First-principles data

formula & space group & case & functional & remark & result & experiment \\
\hline
(0 1 0)-oriented BeSiAsP surface & Cc & - & the study of adsorption in HSE06+D4 (starting from r2SCAN's structures) & - & ΔE$_{ads}$ of O (HSE06-D4) 0.08 eV; ΔE$_{ads}$ of S (HSE06-D4) -0.40 eV; HSE06+D4 adsorption energy difference (O minus S) 0.481 eV & - \\
(1 0 0)-oriented ordered SbTe$_{0.5}$S$_{2.5}$ surface & Cmcm & - & r2SCAN+D4 & - & IP 5.54 eV & - \\
YAsO$_3$ & R3m & - & G0W0@r2SCAN & - & calculated smallest vertical QP gap minus fundamental QP gap (G₀W₀ without e–h interaction) 0.19 eV & - \\
NiAs-type VP & - & - & r2SCAN+rVV10 & - & highest magnetic moment on any atom 1.09 μB; magnetisation μ$_{0M}$ 0.00 T; Fermi-level spin polarization magnitude 0.00 %; magnetic energy difference ΔE = E$_{other}$ − E$_{FM}$ (lowest-energy other order) -47 meV per magnetic atom & - \\
thiospinel CuIr2S4 & Fd-3m & (100) surface & r2SCAN meta-GGA & on the second side of (100), O next to Ir, H to S & r²SCAN barrier height E$_b$ for dissociative chemisorption of gaseous H$_2$O 0.16 eV; H$_2$O dissociation TS energy (r2SCAN) 0.164 eV & - \\
triclinic RbNbO$_3$ & - & - & r2SCAN meta-GGA & - & ρ 4.30 g/cm³; decomposition energy ΔE$_d$ (compound minus competing phases) -59 meV/atom; cohesive energy E$_c$ 5.87 eV per atom & - \\
(3 1 0)-oriented LiSi surface & I4$_1$/a & - & r2SCAN meta-GGA & - & electron work function 3.69 eV & - \\
Fe3Sn & Pm-3m & - & r2SCAN meta-GGA & - & highest magnetic moment on any atom 2.81 μB; magnetisation μ$_{0M}$ 1.65 T; Fermi-level spin polarization magnitude 14 % & Fe3Sn (P63/mmc): ordered moment 2.2 μB (for Fe, saturation magnetisation), saturation magnetisation 1.48 T (300 K) \\
Nb$_5$Si$_3$ & P6$_3$/mcm & interstitial H atom (H$_{i}$) & r2SCAN meta-GGA & - & binding energy of an extra hydrogen atom to the host lattice 0.93 eV; change in cell volume induced by one extra hydrogen atom -1.0 Å^3; change in total magnetic moment of the cell on adding one H atom 0.00 μB & - \\
HfZr2Mn9 & P3m1 & - & r2SCAN meta-GGA & - & E$_{form}$ -0.10 eV per atom & - \\
SrSiTeO$_6$ & P312 & - & r2SCAN+rVV10 & - & shear modulus 65 GPa; elastic modulus (E) 166 GPa & - \\
Ca$_2$V$_3$O$_8$ & C2/m & - & r2SCAN+rVV10 & - & bulk elastic modulus 133 GPa & - \\
orthorhombic Bi$_2$WO$_6$ & Pca2$_1$ & neutral O monovacancy (VO), O-rich & r2SCAN meta-GGA & - & formation enthalpy 3.85 eV & - \\
Ag$_2$CdGeS$_4$ & Pna2$_1$ & - & r2SCAN meta-GGA & - & bulk elastic modulus 59 GPa & - \\
Pb$_3$(BO$_3$)$_2$ & C2/m & - & r2SCAN+rVV10 & - & cell volume per atom 14.8 Å3/atom & - \\
Cu$_4$Mo$_5$O$_{17}$ & P$\bar{1}$ & - & r2SCAN+U & - & calculated lowest direct bandgap 1.29 eV & - \\